{"compound": "Cs6OTe2", "space_group": "Fm-3m", "system": "substitutional As impurity at the Te site, 12.5% As doping", "method": "BEEF-vdW", "remark": "doubtful: differences from other cells or methods may come from unequal k-meshes, smearings or other settings", "largest single-site spin moment (m_max) [μ_B]": 0.319}
{"compound": "CsKPdH2", "space_group": "I4mm", "method": "MACE-MPA-0 (machine-learned potential)", "remark": "without LO-TO splitting", "highest optical phonon frequency at Γ [cm-1]": 1690}
{"compound": "BaTeSe2", "space_group": "P4mm", "method": "DFT (PBEsol)", "density of states within about 0.4 eV of the Fermi energy [states/eV per atom]": 0.221}
{"compound": "MgRh2Si", "space_group": "P4/mmm", "system": "substitutional Hg impurity at the Mg site, 1 of 8 replaced", "method": "WC", "density of states within about 0.4 eV of the Fermi energy [states/eV per atom]": 0.309}
{"compound": "Tl2MnSnTe4", "space_group": "I-42m", "system": "neutral Te-on-Sn antisite, 32-atom cell", "method": "B3LYP", "remark": "not the ground state", "calculated widest gap in the density of states around EF [eV]": 1.119, "calculated occupied-unoccupied gap [eV]": 1.119, "net spin magnetic moment per cell [μ_B]": 20, "largest single-site spin moment (m_max) [μ_B]": 4.428}
{"compound": "InGa2As2Sb(100) surface", "space_group": "Imm2", "system": "slab thickness = 4.2 Å", "method": "hybrid DFT (HSE06)", "calculated VBM–CBM gap [eV]": 1.9}
{"compound": "Fe4Co(10-10) surface", "space_group": "P-3m1", "system": "slab thickness = 8.4 Å", "method": "DFT (PBEsol)", "remark": "doubtful", "density of states within about 0.2 eV of the Fermi energy [states/eV per atom]": 1.396, "spin polarisation in the vicinity of the Fermi level [%]": 0.58, "largest single-site spin moment (m_max) [μ_B]": 2.304}
{"compound": "Rb2MgFeH6(11-20) surface", "space_group": "P-3m1", "system": "slab thickness = 6.0 Å", "method": "DFT (PBEsol)", "calculated direct gap Eg,dir [eV]": 0.739}
{"compound": "Co2Cu5", "space_group": "C2/m", "system": "(100) surface, 4.1 Å film", "method": "DFT (r2SCAN)", "magnetic moment [μB per atom]": 0.6}
{"compound": "Ti4Ta3NbC8", "space_group": "P-1", "system": "neutral Nb-on-Ta antisite defect (site 1 of 2), 32 atoms per supercell", "method": "hybrid DFT (HSE06)", "density of states within about 0.4 eV of the Fermi energy [states/eV per atom]": 0.244}
{"compound": "B1 NdN", "method": "DFT (PBEsol)", "volume per atom [A^3/atom]": 15, "observed": "volume = 16.87 Å³/atom (diffraction)"}
{"compound": "cubic antiperovskite Na3TeH", "system": "substitutional Sb impurity at the Te site, 1 of 8 replaced", "method": "DFT (r2SCAN)", "lattice constant a [Å]": 4.729, "⟨dNN⟩ (dopant site, 12-fold coordination) [Å]": 3.358, "change in average atomic volume [%]": 0.424}
{"compound": "HfS3", "space_group": "P2_1/m", "system": "substitutional Y impurity at the Hf site, 1 of 8 replaced", "method": "PET-OMat-S+D3(BJ) (machine-learned potential)", "substitutional energy [eV]": 0.0}
{"compound": "Sn2SSe3", "space_group": "Cm", "method": "DFT (LDA)", "hole conductivity effective mass (directional harmonic mean) [m0]": 0.462}
{"compound": "TiNi4Al5(110) surface", "space_group": "P4/mmm", "system": "slab thickness = 4.0 Å", "method": "r2SCAN+rVV10", "magnetic moment [μB per atom]": 0.1}
{"compound": "V15Pt", "space_group": "Pm-3m", "system": "neutral H interstitial, 32 atoms per supercell", "method": "DFT (r2SCAN)", "largest displacement of a host atom [Å]": 0.089}
{"compound": "M'-LuTaO4", "system": "substitutional Na impurity at the Lu site, 1 of 4 replaced", "method": "mBEEF", "remark": "doubtful: it includes the strain energy of another functional's geometry", "substitutional energy [eV]": 9.3}
{"compound": "W4Ge3Si5", "space_group": "Amm2", "method": "DFT (r2SCAN)", "lattice constant a [Å]": 9.212, "unit-cell parameter b [Å]": 4.608, "unit-cell edge length c [Å]": 7.939}
{"compound": "CaY2Au3(110) surface", "space_group": "P4/mmm", "system": "slab thickness = 10.1 Å", "method": "optB88-vdW", "remark": "doubtful: it includes the strain energy of another functional's geometry", "surface energy [J m⁻²]": 1.0}
{"compound": "Ba4Ag2O", "space_group": "P21/m", "system": "(100) surface, 14.6 Å film", "method": "SevenNet-0 (machine-learned potential)", "surface energy [J m⁻²]": 0.1}
{"compound": "Zr3S5Te", "space_group": "R3", "method": "r2SCAN+D3(BJ)", "calculated VBM–CBM gap [eV]": 0.9}
{"compound": "Ca3Pd4Al4", "space_group": "I-42m", "system": "neutral Ca vacancy, 33-atom simulation cell, with respect to the elemental phases", "method": "PET-OMAD-S (machine-learned potential)", "formation energy [eV]": 2.7}
{"compound": "MnNi6Cd", "space_group": "P4/mmm", "method": "MGGAC", "density of states within about 0.4 eV of the Fermi energy [states/eV per atom]": 0.690, "spin polarisation in the vicinity of the Fermi level [%]": -49.06, "largest single-site spin moment (m_max) [μ_B]": 3.696}
{"compound": "PtPd6Cu", "space_group": "P4/mmm", "system": "neutral Cu vacancy, 32-atom simulation cell, with respect to the elemental phases", "method": "r2SCAN+SOC", "formation energy [eV]": 1.5}